ZnSr4 (space group Pm-3m); MS2; ΔE_f: 0.0 eV atom⁻¹
MgCd3Se4 (space group P-43m); DD-r²SCANH; calculated band-gap energy: 2.5 eV
BaLaZn3In (space group P3m1); vdW-DF2; average DOS within approximately ±0.2 eV of the Fermi level: 0.944 states/eV per atom
Ni2B (space group I4/mcm); HISS; average DOS within approximately ±0.2 eV of the Fermi level: 0.335 states/eV per atom
Rb2HgGeSe4 (space group I-42m), -1% biaxial strain in the (100) plane; M06-SX; calculated E_g (direct): 2.971 eV
Li5Cl4F (space group R-3m); PBEsol; ΔE_f: -2.0 eV atom⁻¹
InAl2Y6Zn3 (space group Immm); PBEsol; minimum optical phonon frequency ω_min at the Γ point (imaginary modes negative): 45.63 cm⁻¹
IrCoTa2Zr2Si4 (space group C222); r²SCAN (remark: doubtful); θ_D from elastic constants: 298.8 K
AuYSi (space group P63mc); HISS+SOC; average DOS within approximately ±0.2 eV of the Fermi level: 0.340 states/eV per atom
LiBO2 (space group Cc); M11; calculated E_g (direct): 12.39 eV; vs measured: LiBO2 (P21/c): optical gap 7.56 eV (vacuum-UV transmission cutoff)
Sr2PBr (space group I41/amd); optB88-vdW; elastic stiffness c33: 54.32 GPa; elastic stiffness c44: 17.75 GPa; highest Γ-point phonon frequency of the simulation cell: 262.9 cm⁻¹; Poisson's ratio from the Hill-averaged bulk and shear moduli: 0.228; longitudinal wave velocity of the polycrystalline aggregate: 4.179 km s⁻¹; transverse sound velocity v_t of the polycrystalline aggregate: 2.482 km s⁻¹
LaBa3 (space group P-6m2); HISS; minimum optical phonon frequency ω_min at the Γ point (imaginary modes negative): 20.28 cm⁻¹
InTlF2 (space group Imma); rVV10; directional harmonic mean hole mass ⟨1/m_h*⟩⁻¹: 1.308 m₀; highest Γ-point phonon frequency of the simulation cell: 246.2 cm⁻¹
GaAl3N3P (space group Amm2); rSCAN; calculated band-gap energy: 0.0 eV
Ag2HgSiS4 (space group I-42m); HISS+SOC; mean atomic volume: 22 Å3/atom
alpha-V2O5 (space group Pmmn), +2.25% shear strain between [010] and [100]; r²SCAN+D3(BJ)-ATM; calculated band-gap energy: 2.1 eV; vs measured: unstrained V2O5 (Pmmn): band gap 2.1 eV